Simulation summary

formula, symmetry, case, theory, remark, result, expt.
BaCaZr2O6, Amm2, -, PBEsol, -, ρ 5.270 g/cm^3; average nearest-neighbor distance ⟨d_NN⟩ 2.149 Å; a 8.265 Å; b lattice parameter 5.840 Å; cell length c 5.951 Å; min. NN distance for Zr 2.032 Å, -
rhombohedral NbTaLi2Se6, R3, -, PBE, -, ρ 5.673 g/cm^3; average nearest-neighbor distance ⟨d_NN⟩ 2.516 Å; a 6.631 Å; cell length c 17.56 Å; average Se-site bond length (4 nearest neighbors) 2.648 Å, -
orthorhombic TaPt2Si, Pmc2_1, -, PBE, -, ρ 15.59 g/cm^3; average nearest-neighbor distance ⟨d_NN⟩ 2.531 Å; a 4.504 Å; b lattice parameter 5.050 Å; cell length c 5.612 Å; average Ta-site bond length (8 nearest neighbors) 2.821 Å, -
trigonal WTiHfN3, P3m1, -, PBE, -, ρ 11.92 g/cm^3; average nearest-neighbor distance ⟨d_NN⟩ 2.176 Å; a 3.081 Å; cell length c 7.665 Å; average W-site bond length (6 nearest neighbors) 2.191 Å, -
body-centered cubic palladium, -, -, PBEsol, -, ρ 12.06 g/cm^3; average nearest-neighbor distance ⟨d_NN⟩ 2.670 Å; a 3.083 Å; average Pd-site bond length (8 nearest neighbors) 2.670 Å, "Pd (cubic, Fm-3m): density = 12.02 g/cm³ (293 K)"
tetragonal Ta2LiRbO6, P4/mmm, -, PBEsol, -, ρ 7.247 g/cm^3; average nearest-neighbor distance ⟨d_NN⟩ 2.152 Å; a 5.631 Å; cell length c 3.976 Å; average Rb-site bond length (12 nearest neighbors) 2.832 Å, -
monoclinic GaYScN3, C2/c, -, PBE, -, "ρ 5.566 g/cm^3; average nearest-neighbor distance ⟨d_NN⟩ 2.194 Å; a 5.676 Å; b lattice parameter 9.684 Å; cell length c 5.711 Å; ∠(a, c) of the conventional cell 111.0 °", -
cubic SRO, -, -, PBEsol, -, ρ 6.572 g/cm^3; average nearest-neighbor distance ⟨d_NN⟩ 2.117 Å; a 3.911 Å; average Ru-site bond length (6 nearest neighbors) 1.955 Å, "SrRuO3 (orthorhombic perovskite, Pnma): density = 6518 kg/m³"
tetragonal SnRuBa2O6, P4/mmm, -, PBE, -, ρ 6.963 g/cm^3; average nearest-neighbor distance ⟨d_NN⟩ 2.217 Å; a 5.858 Å; cell length c 4.104 Å; average Ru-site bond length (6 nearest neighbors) 2.042 Å, -
CsCoCl3, P63/mmc, spins alternating (0001) planes, PBE, -, ρ 3.488 g/cm^3; average nearest-neighbor distance ⟨d_NN⟩ 2.693 Å, -
K6NbAsSe8, R3, -, r2SCAN, -, ρ 3.348 g/cm^3; average nearest-neighbor distance ⟨d_NN⟩ 2.717 Å; a 11.65 Å; cell length c 13.10 Å; average As-site bond length (4 nearest neighbors) 2.344 Å, -
tetragonal Ni5MnIrFe7, P4mm, -, PBEsol, doubtful, ρ 10.03 g/cm^3; average nearest-neighbor distance ⟨d_NN⟩ 2.474 Å; a 2.508 Å; cell length c 24.52 Å; average Ir-site bond length (12 nearest neighbors) 2.560 Å, -
cubic NbHfC2, Fd-3m, -, PBE, -, ρ 10.34 g/cm^3; average nearest-neighbor distance ⟨d_NN⟩ 2.269 Å; a 9.122 Å, -
cubic Fe3Pd, Fm-3m, -, PBEsol, -, ρ 9.158 g/cm^3; average nearest-neighbor distance ⟨d_NN⟩ 2.527 Å; a 5.835 Å; average Fe-site bond length (8 nearest neighbors) 2.527 Å, -
monoclinic GaScN2, C2/m, -, PBEsol, -, "ρ 5.732 g/cm^3; average nearest-neighbor distance ⟨d_NN⟩ 2.089 Å; a 10.27 Å; b lattice parameter 3.119 Å; cell length c 8.549 Å; ∠(a, c) of the conventional cell 115.0 °", -
rhombohedral potassium lutetium sulfide, R-3m, -, PBE, -, ρ 4.611 g/cm^3; average nearest-neighbor distance ⟨d_NN⟩ 2.832 Å; a 3.968 Å; cell length c 22.05 Å; average Lu-site bond length (6 nearest neighbors) 2.713 Å, a = 3.949 Å (X-ray diffraction)
cubic TaPb2ScSe6, Fm-3m, -, PBEsol, -, ρ 7.130 g/cm^3; average nearest-neighbor distance ⟨d_NN⟩ 2.722 Å; a 10.12 Å; average Se-site bond length (2 nearest neighbors) 2.531 Å, -
rhombohedral scandium aluminate, R3, R3 order with 62% unlike pairs, PBEsol, -, ρ 3.984 g/cm^3; average nearest-neighbor distance ⟨d_NN⟩ 1.933 Å; a 5.053 Å; cell length c 27.13 Å, "ScAlO3 (perovskite, Pnma): density = 4.28 g/cm³"
tetragonal CuNiRu, I4mm, -, PBEsol, -, ρ 10.47 g/cm^3; average nearest-neighbor distance ⟨d_NN⟩ 2.512 Å; a 2.552 Å; cell length c 10.88 Å; average Ru-site bond length (12 nearest neighbors) 2.569 Å, -
δ-niobium mononitride, -, -, PBE, -, ρ 8.230 g/cm^3; average nearest-neighbor distance ⟨d_NN⟩ 2.209 Å; a 4.419 Å; average Nb-site bond length (6 nearest neighbors) 2.209 Å, "density = 8.4 g/cm³ (NaCl type), a = 4.388 Å (fcc)"
monoclinic Ge2Bi2S5, Cm, -, r2SCAN, -, "ρ 5.250 g/cm^3; average nearest-neighbor distance ⟨d_NN⟩ 2.511 Å; a 12.50 Å; b lattice parameter 5.556 Å; cell length c 8.720 Å; ∠(a, c) of the conventional cell 130.9 °", -
tetragonal SnCuIn, I4/mmm, -, PBE, -, ρ 7.479 g/cm^3; average nearest-neighbor distance ⟨d_NN⟩ 2.845 Å; a 4.543 Å; cell length c 12.78 Å; average In-site bond length (9 nearest neighbors) 3.022 Å, -
rhombohedral TiBiO3, R3m, -, PBEsol, -, ρ 8.198 g/cm^3; average nearest-neighbor distance ⟨d_NN⟩ 2.040 Å; a 5.569 Å; cell length c 6.897 Å; average Ti-site bond length (6 nearest neighbors) 1.981 Å, -
trigonal Nb3WSe7Te, P3m1, -, PBE+D3(BJ), -, ρ 7.379 g/cm^3; average nearest-neighbor distance ⟨d_NN⟩ 2.596 Å; a 3.405 Å; cell length c 25.62 Å; average Nb-site bond length (6 nearest neighbors) 2.620 Å, -
Hf2TaNbC4, Imma, Imma order with 46% unlike pairs, PBEsol, -, ρ 12.22 g/cm^3; average nearest-neighbor distance ⟨d_NN⟩ 2.245 Å; a 6.391 Å; b lattice parameter 6.391 Å; cell length c 9.038 Å, -
monoclinic TiZrSi2, P2/m, -, PBEsol, -, "ρ 5.121 g/cm^3; average nearest-neighbor distance ⟨d_NN⟩ 2.620 Å; a 2.884 Å; b lattice parameter 3.773 Å; cell length c 5.891 Å; ∠(a, c) of the conventional cell 98.97 °", -
delafossite CuInO2, -, -, PBE, -, ρ 6.117 g/cm^3; average nearest-neighbor distance ⟨d_NN⟩ 1.942 Å; a 3.360 Å; cell length c 17.52 Å; average In-site bond length (6 nearest neighbors) 2.215 Å, "a = 3.292, c = 17.388 Å (diffraction)"
orthorhombic indium sesquioxide, Pbcn, -, PBE, -, ρ 7.229 g/cm^3; average nearest-neighbor distance ⟨d_NN⟩ 2.165 Å; a 8.069 Å; b lattice parameter 5.577 Å; cell length c 5.668 Å; min. NN distance for In 2.159 Å, "a = 7.929, b = 5.482, c = 5.59 Å (powder, on the paper's own axes); In2O3 (phase not stated): density = 7.179 g/cm³ (cubic)"
W5HfSi9, Fmm2, -, PBE, -, ρ 10.37 g/cm^3; average nearest-neighbor distance ⟨d_NN⟩ 2.607 Å; a 4.624 Å; b lattice parameter 23.06 Å; cell length c 8.110 Å; average Hf-site bond length (10 nearest neighbors) 2.724 Å, -
orthorhombic InLiBr4, Cmmm, -, PBE+D3(BJ), -, ρ 4.452 g/cm^3; average nearest-neighbor distance ⟨d_NN⟩ 2.665 Å; a 8.661 Å; b lattice parameter 9.470 Å; cell length c 4.015 Å; average In-site bond length (6 nearest neighbors) 2.711 Å, -
rhombohedral Sn2LaBaO6, R32, -, PBE, -, ρ 6.685 g/cm^3; average nearest-neighbor distance ⟨d_NN⟩ 2.237 Å; a 6.002 Å; cell length c 14.56 Å; average Ba-site bond length (3 nearest neighbors) 2.672 Å, -
tetragonal copper(II) oxide, P4_2/mnm, -, PBEsol, -, ρ 5.662 g/cm^3; average nearest-neighbor distance ⟨d_NN⟩ 1.898 Å; a 5.593 Å; cell length c 2.983 Å; average Cu-site bond length (4 nearest neighbors) 1.932 Å, "CuO (tenorite, C2/c): density = 6.5 g/cm³"